Relaxed structures from a DFT study of interstitial Al in GeAsSe (Pnna)

They can include metastable forms and reference structures, such as a clean host or a free molecule. Learned potentials proposed many of the starting structures, and made any amorphous part.

A periodic cell (AlAs16Ge16Se16, charge +1), relaxed in r2SCAN+rVV10:
49
Lattice="10.1717 0 0 0 10.1885 0 0 0 11.9088" pbc="T T T"
Al 3.961 0.013 0.237
As 9.684 4.315 1.224
Se 7.044 1.58 1.337
Se 2.301 1.4 1.402
As 7.961 6.045 1.416
Se 0.414 8.617 1.353
Se 5.414 8.671 1.448
As 3.032 5.917 1.493
As 4.723 4.139 1.588
Ge 8.809 2.492 2.82
Ge 1.178 5.068 2.899
Ge 9.101 7.611 2.923
Ge 6.385 0.082 3.011
Ge 1.224 10.067 3.04
Ge 3.667 2.552 3.131
Ge 6.45 5.053 3.101
Ge 3.945 7.53 3.111
Se 1.964 3.447 4.48
Se 0.326 6.559 4.533
As 8.043 9.21 4.469
As 9.716 0.826 4.597
As 4.664 0.866 4.6
Se 7.421 3.51 4.562
Se 5.506 6.62 4.618
As 2.939 9.221 4.57
As 0.345 9.435 7.178
Se 4.685 3.612 7.321
Se 8.075 6.613 7.34
As 2.102 0.957 7.365
As 7.253 0.953 7.426
Se 9.823 3.558 7.367
Se 2.749 6.79 7.442
As 5.579 9.294 7.383
Ge 6.224 2.66 8.83
Ge 3.801 10.156 8.831
Ge 8.947 0.024 8.944
Ge 8.957 5.092 8.946
Ge 3.729 5.177 8.851
Ge 6.628 7.654 8.906
Ge 1.085 2.544 8.966
Ge 1.164 7.78 9.036
Se 4.511 1.661 10.421
As 7.151 4.249 10.43
As 5.481 6.037 10.367
As 2.152 4.178 10.467
Se 8.037 8.673 10.516
Se 9.856 1.494 10.567
As 0.408 5.875 10.623
Se 3.232 8.576 10.557

A periodic cell (AlAs16Ge16Se16, charge +1), relaxed in r2SCAN+rVV10 with forces of up to 0.15 eV/Å left:
49
Lattice="10.1717 0 0 0 10.1885 0 0 0 11.9088" pbc="T T T"
Al 1.604 3.413 0.418
Se 2.493 1.245 1.323
Se 7.193 1.48 1.321
Se 5.439 8.438 1.334
Se 0.399 8.479 1.381
As 2.809 5.553 1.466
As 4.735 4.083 1.619
As 7.904 6.001 1.598
As 9.636 4.2 1.682
Ge 6.317 10.046 2.816
Ge 3.859 7.517 2.937
Ge 1.246 10.078 2.902
Ge 8.553 2.449 2.989
Ge 9.11 7.578 3.03
Ge 3.691 2.443 3.094
Ge 1.208 4.995 3.242
Ge 6.282 5.109 3.238
As 9.723 0.854 4.436
As 8.006 9.255 4.426
As 4.713 0.745 4.496
As 2.923 9.223 4.486
Se 2.091 3.296 4.633
Se 7.232 3.485 4.666
Se 0.303 6.591 4.724
Se 5.296 6.661 4.7
Se 9.732 3.595 7.127
Se 4.815 3.565 7.216
Se 2.97 6.854 7.164
Se 7.972 6.841 7.286
As 2.207 0.927 7.446
As 0.409 9.416 7.515
As 7.325 0.99 7.611
As 5.571 9.434 7.56
Ge 3.999 5.292 8.589
Ge 1.05 2.661 8.705
Ge 8.895 5.189 8.673
Ge 1.565 7.752 8.877
Ge 6.173 2.673 8.971
Ge 6.657 7.798 9.029
Ge 3.854 0.12 9.122
Ge 8.994 0.1 9.218
As 2.162 4.373 10.016
As 0.417 6.066 10.24
As 7.262 4.375 10.359
As 5.504 6.09 10.359
Se 4.719 1.739 10.614
Se 9.895 1.902 10.565
Se 2.938 8.684 10.581
Se 8.095 8.705 10.71

A periodic cell (AlAs16Ge16Se16, charge +2, atomic moments summing to 0.5 μB), relaxed in r2SCAN+rVV10 with forces of up to 0.13 eV/Å left:
49
Lattice="10.1717 0 0 0 10.1885 0 0 0 11.9088" pbc="T T T"
Al 1.452 3.414 0.361
Se 2.433 1.365 1.302
Se 7.236 1.519 1.308
Se 5.5 8.446 1.265
Se 0.403 8.53 1.342
As 2.859 5.657 1.503
As 4.747 4.117 1.581
As 8.011 5.967 1.551
As 9.726 4.193 1.834
Ge 6.356 10.055 2.77
Ge 3.939 7.573 2.879
Ge 1.22 10.129 2.87
Ge 8.555 2.429 3.042
Ge 9.152 7.596 3.004
Ge 3.715 2.494 3.083
Ge 6.328 5.121 3.183
Ge 1.317 5.053 3.332
As 4.728 0.743 4.435
As 2.92 9.235 4.41
As 7.992 9.227 4.418
As 9.719 0.826 4.466
Se 5.315 6.67 4.635
Se 2.17 3.329 4.685
Se 7.219 3.516 4.669
Se 0.336 6.657 4.737
Se 9.727 3.593 7.117
Se 2.943 6.772 7.222
Se 4.78 3.543 7.264
Se 7.912 6.801 7.268
As 2.21 0.91 7.453
As 0.415 9.395 7.514
As 7.292 0.959 7.611
As 5.532 9.407 7.567
Ge 1.014 2.63 8.697
Ge 8.862 5.172 8.662
Ge 3.998 5.251 8.661
Ge 1.548 7.74 8.906
Ge 6.16 2.635 9
Ge 6.628 7.768 9.025
Ge 3.837 0.1 9.148
Ge 8.971 0.058 9.192
As 2.076 4.359 10.032
As 0.355 6.073 10.249
As 7.264 4.338 10.372
As 5.509 6.058 10.401
Se 4.702 1.716 10.641
Se 9.843 1.893 10.552
Se 2.922 8.667 10.607
Se 8.1 8.659 10.691

A periodic cell (AlAs16Ge16Se16, charge +3), relaxed in r2SCAN+rVV10 with forces of up to 0.12 eV/Å left:
49
Lattice="10.1717 0 0 0 10.1885 0 0 0 11.9088" pbc="T T T"
Al 1.052 6.351 0.453
Se 7.118 1.701 1.235
Se 2.158 1.502 1.323
Se 0.17 8.542 1.285
Se 5.455 8.56 1.268
As 4.655 4.09 1.588
As 7.941 5.964 1.585
As 9.821 4.404 1.68
As 2.944 5.839 1.965
Ge 6.292 0.044 2.734
Ge 1.336 10.072 2.812
Ge 8.675 2.461 2.881
Ge 3.489 2.469 3.043
Ge 4.145 7.681 3.035
Ge 8.964 7.582 3.103
Ge 6.328 4.996 3.182
Ge 1.167 5.055 3.519
As 9.782 0.82 4.335
As 4.664 0.835 4.432
As 7.925 9.364 4.393
As 2.942 9.23 4.476
Se 7.436 3.497 4.618
Se 5.511 6.634 4.667
Se 2.136 3.365 4.806
Se 0.297 6.817 4.79
Se 2.984 6.672 7.13
Se 4.896 3.491 7.214
Se 9.827 3.519 7.28
Se 7.988 6.715 7.321
As 2.183 0.886 7.499
As 0.39 9.36 7.483
As 7.291 0.903 7.587
As 5.536 9.347 7.564
Ge 3.916 5.09 8.618
Ge 8.75 5.019 8.728
Ge 1.606 7.686 8.757
Ge 1.061 2.507 8.931
Ge 6.155 2.547 9.005
Ge 6.596 7.675 9.009
Ge 3.824 0.018 9.134
Ge 8.934 10.184 9.188
As 0.557 5.882 10.017
As 2.289 4.167 10.24
As 5.433 5.984 10.341
As 7.19 4.263 10.453
Se 9.844 1.628 10.642
Se 4.627 1.667 10.624
Se 2.912 8.521 10.553
Se 8.032 8.587 10.672

A periodic cell (AlAs16Ge16Se16, charge -1), relaxed in r2SCAN+rVV10:
49
Lattice="10.1717 0 0 0 10.1885 0 0 0 11.9088" pbc="T T T"
Al 1.013 6.769 0.356
Se 5.507 8.646 1.277
Se 2.046 1.498 1.421
Se 7.402 1.63 1.438
As 10.05 4.722 1.392
Se 10.065 8.757 1.417
As 4.766 4.021 1.635
As 3.099 5.839 1.729
As 7.96 5.92 1.684
Ge 6.37 0.059 2.824
Ge 3.497 2.456 3.042
Ge 4.202 7.622 2.959
Ge 1.188 10.11 2.981
Ge 8.942 2.59 3.134
Ge 8.903 7.578 3.197
Ge 6.413 4.847 3.287
Ge 1.318 5.139 3.284
As 2.975 9.178 4.415
As 4.649 0.829 4.452
As 9.69 0.695 4.636
Se 5.511 6.582 4.644
As 7.848 9.275 4.554
Se 2.137 3.457 4.731
Se 0.417 6.798 4.711
Se 7.21 3.256 4.802
Se 7.846 6.575 7.149
Se 9.844 3.44 7.168
Se 4.745 3.541 7.285
Se 3.055 6.806 7.324
As 2.323 0.987 7.364
As 0.528 9.401 7.362
As 7.246 0.92 7.508
As 5.512 9.38 7.486
Ge 8.73 4.957 8.584
Ge 1.142 2.542 8.824
Ge 3.861 5.131 8.777
Ge 1.513 7.738 8.889
Ge 6.59 7.661 8.867
Ge 8.998 0.025 8.976
Ge 6.085 2.511 8.986
Ge 3.739 10.047 9.157
As 0.338 5.913 9.972
As 7.205 4.221 10.35
As 2.118 4.256 10.283
As 5.516 6.006 10.371
Se 8.175 8.534 10.438
Se 9.896 1.599 10.504
Se 4.648 1.586 10.586
Se 2.566 8.156 10.987

A periodic cell (AlAs32Ge32Se32, charge -1), relaxed in r2SCAN+rVV10:
97
Lattice="10.1717 10.1885 0 10.1717 -10.1885 0 10.1717 0 -11.9088" pbc="T T T"
Al 21.378 -3.436 -11.589
Se 25.835 -1.645 -10.662
Se 22.515 1.508 -10.657
As 20.155 -5.442 -10.563
Se 15.625 -1.532 -10.566
Se 20.274 -1.392 -10.562
Se 27.786 1.552 -10.588
Se 12.256 1.547 -10.481
Se 17.425 1.62 -10.539
Se 20.72 8.526 -10.545
As 14.902 -6.011 -10.415
As 13.161 -4.25 -10.387
As 19.98 4.176 -10.367
As 18.206 5.891 -10.365
As 18.116 -4.148 -10.284
As 14.871 4.067 -10.268
As 23.364 -4.333 -10.111
Ge 26.795 -0.03 -9.196
Ge 21.638 -0.025 -9.103
Ge 11.366 -0.074 -8.981
Ge 16.485 0.048 -9.036
Ge 23.965 2.49 -9.029
Ge 19.069 -7.61 -8.877
Ge 14.241 -2.582 -8.928
Ge 24.493 -2.536 -8.938
Ge 18.902 2.535 -8.908
Ge 19.293 7.545 -8.911
Ge 13.646 2.496 -8.813
Ge 21.659 5.067 -8.782
Ge 16.539 -5.241 -8.721
Ge 19.104 -2.532 -8.75
Ge 16.561 5.016 -8.728
Ge 21.571 -5.078 -8.613
As 25.094 0.855 -7.607
As 7.953 -1.022 -7.512
As 13.118 -0.951 -7.459
As 23.335 -0.904 -7.537
As 20 0.873 -7.488
As 18.142 -0.771 -7.371
As 9.67 0.693 -7.371
As 14.8 0.848 -7.417
Se 17.316 -6.884 -7.255
Se 10.562 -3.581 -7.252
Se 15.669 -3.557 -7.292
Se 22.584 3.446 -7.337
Se 15.649 6.634 -7.259
Se 20.733 -3.35 -7.221
Se 12.204 3.429 -7.151
Se 17.511 3.475 -7.218
Se 7.879 -3.601 -4.766
Se 14.893 -6.693 -4.658
Se 13.266 -3.406 -4.653
Se 19.988 3.425 -4.73
Se 9.754 3.521 -4.683
Se 18.148 -3.497 -4.618
As 10.679 -0.78 -4.592
As 12.404 1.024 -4.637
Se 14.924 3.526 -4.647
Se 13.067 6.7 -4.631
As 15.739 -0.81 -4.477
As 7.196 0.887 -4.474
As 5.463 -0.872 -4.43
As 20.721 -0.871 -4.373
As 22.495 0.845 -4.419
As 17.443 0.923 -4.376
Ge 8.726 -5.231 -3.304
Ge 14.034 -5.068 -3.18
Ge 8.891 5.095 -3.158
Ge 13.995 5.1 -3.159
Ge 6.581 -2.569 -3.058
Ge 11.802 -2.377 -3.062
Ge 11.276 2.564 -3.117
Ge 11.226 -7.655 -3.02
Ge 16.733 -2.491 -2.983
Ge 8.971 0.015 -2.985
Ge 6.139 2.548 -2.995
Ge 11.653 7.645 -2.961
Ge 13.86 -0.177 -2.938
Ge 16.233 2.491 -2.92
Ge 3.815 -0.004 -2.797
Ge 19.068 0.025 -2.767
As 10.535 -4.21 -2.012
As 12.281 -5.911 -1.662
As 7.232 4.215 -1.554
As 12.316 4.197 -1.59
As 10.573 5.95 -1.56
As 15.658 6.004 -1.57
As 15.67 -4.219 -1.545
Se 8.077 -1.595 -1.486
As 17.361 4.218 -1.544
Se 14.769 1.473 -1.4
Se 9.881 1.559 -1.445
Se 9.832 -8.547 -1.314
Se 2.887 -1.573 -1.299
Se 18.176 -1.585 -1.297
Se 4.711 1.608 -1.321
Se 12.786 -2.068 -0.918

A periodic cell (AlAs16Ge16Se16, charge +2, atomic moments summing to 0.6 μB), relaxed in r2SCAN+rVV10 with forces of up to 0.15 eV/Å left:
49
Lattice="10.1717 0 0 0 10.1885 0 0 0 11.9088" pbc="T T T"
Al 0.889 6.431 0.517
Se 0.116 8.638 1.278
Se 5.448 8.572 1.254
Se 2.095 1.529 1.381
Se 7.097 1.684 1.361
As 4.737 3.999 1.583
As 9.865 4.37 1.565
As 7.965 5.908 1.585
As 2.988 5.804 1.771
Ge 6.269 10.185 2.798
Ge 4.101 7.629 2.949
Ge 1.268 10.101 2.879
Ge 8.704 2.469 2.987
Ge 3.519 2.436 3.062
Ge 8.962 7.564 3.076
Ge 6.357 4.955 3.198
Ge 1.237 5.033 3.362
As 9.72 0.757 4.45
As 2.918 9.17 4.446
As 7.896 9.276 4.426
As 4.628 0.78 4.479
Se 5.448 6.608 4.615
Se 7.383 3.482 4.715
Se 0.354 6.769 4.688
Se 2.207 3.443 4.786
Se 4.865 3.506 7.246
Se 3.002 6.673 7.176
Se 9.847 3.543 7.304
Se 7.982 6.687 7.293
As 0.419 9.383 7.444
As 2.194 0.929 7.481
As 5.536 9.353 7.524
As 7.291 0.912 7.565
Ge 3.912 5.097 8.683
Ge 8.787 5.053 8.753
Ge 1.627 7.739 8.769
Ge 1.068 2.528 8.956
Ge 6.173 2.561 9.002
Ge 6.594 7.675 8.967
Ge 8.952 0.001 9.143
Ge 3.849 0.058 9.099
As 0.57 5.954 10.04
As 2.26 4.198 10.293
As 5.458 6.014 10.369
As 7.2 4.276 10.457
Se 2.935 8.603 10.549
Se 9.819 1.623 10.635
Se 4.67 1.662 10.625
Se 8.047 8.581 10.617

A periodic cell (AlAs32Ge32Se32, charge +2, atomic moments summing to 0.6 μB), relaxed in r2SCAN+rVV10:
97
Lattice="10.1717 10.1885 0 10.1717 -10.1885 0 10.1717 0 -11.9088" pbc="T T T"
Al 21.181 -3.732 -11.411
Se 25.774 -1.633 -10.656
Se 22.531 1.504 -10.661
Se 15.62 -1.574 -10.592
Se 20.423 -1.496 -10.622
Se 27.656 1.545 -10.636
Se 17.355 1.65 -10.611
Se 20.696 8.551 -10.596
Se 12.223 1.614 -10.522
As 14.85 -5.985 -10.384
As 13.117 -4.22 -10.382
As 14.794 4.147 -10.366
As 19.944 4.207 -10.409
As 18.179 5.933 -10.416
As 19.974 -5.734 -10.332
As 18.099 -4.159 -10.287
As 23.251 -4.272 -10.084
Ge 26.718 -0.031 -9.169
Ge 11.388 -0.059 -9.065
Ge 21.646 -0.003 -9.102
Ge 16.465 0.054 -9.111
Ge 23.921 2.514 -8.998
Ge 18.829 2.573 -8.974
Ge 19.266 7.584 -8.956
Ge 18.898 -7.729 -8.931
Ge 14.211 -2.556 -8.934
Ge 24.425 -2.476 -8.917
Ge 13.657 2.531 -8.872
Ge 19.127 -2.535 -8.775
Ge 16.515 5.072 -8.802
Ge 21.606 5.085 -8.795
Ge 16.472 -5.161 -8.72
Ge 21.518 -5.107 -8.512
As 19.953 0.917 -7.554
As 25.063 0.887 -7.566
As 7.96 -0.974 -7.526
As 13.099 -0.902 -7.492
As 23.303 -0.852 -7.483
As 18.129 -0.759 -7.452
As 14.809 0.876 -7.479
As 9.708 0.746 -7.442
Se 17.446 -6.746 -7.283
Se 10.506 -3.548 -7.285
Se 15.62 -3.519 -7.261
Se 17.429 3.513 -7.29
Se 22.513 3.463 -7.336
Se 15.602 6.653 -7.291
Se 20.696 -3.347 -7.177
Se 12.317 3.47 -7.117
Se 13.155 -3.502 -4.778
Se 14.95 -6.699 -4.749
Se 7.937 -3.533 -4.656
Se 19.977 3.526 -4.666
Se 18.128 -3.476 -4.603
Se 9.749 3.502 -4.643
Se 14.891 3.506 -4.599
Se 13.028 6.679 -4.63
As 10.557 -0.811 -4.506
As 5.44 -0.886 -4.401
As 15.642 -0.855 -4.37
As 20.664 -0.894 -4.373
As 7.2 0.843 -4.425
As 22.431 0.826 -4.443
As 12.315 0.927 -4.42
As 17.373 0.899 -4.348
Ge 14.056 -5.098 -3.285
Ge 8.741 -5.169 -3.194
Ge 11.754 -2.469 -3.179
Ge 8.866 5.099 -3.144
Ge 13.937 5.095 -3.136
Ge 11.199 -7.685 -3.016
Ge 6.536 -2.553 -2.981
Ge 6.12 2.543 -3.018
Ge 11.181 2.568 -2.984
Ge 11.622 7.637 -2.96
Ge 16.735 -2.52 -2.93
Ge 16.269 2.553 -2.909
Ge 3.761 0 -2.815
Ge 8.894 -0.011 -2.835
Ge 13.97 0.052 -2.795
Ge 19.036 0.018 -2.747
As 10.708 -4.258 -1.893
As 12.412 -6.022 -1.678
As 15.614 -4.235 -1.578
As 7.191 4.21 -1.559
As 12.267 4.227 -1.532
As 17.345 4.253 -1.471
As 10.523 5.973 -1.534
As 15.593 6.004 -1.533
Se 7.994 -1.616 -1.352
Se 13.049 -1.618 -1.376
Se 4.623 1.664 -1.373
Se 9.795 -8.542 -1.301
Se 2.856 -1.568 -1.307
Se 18.118 -1.554 -1.251
Se 9.779 1.575 -1.329
Se 14.846 1.604 -1.251
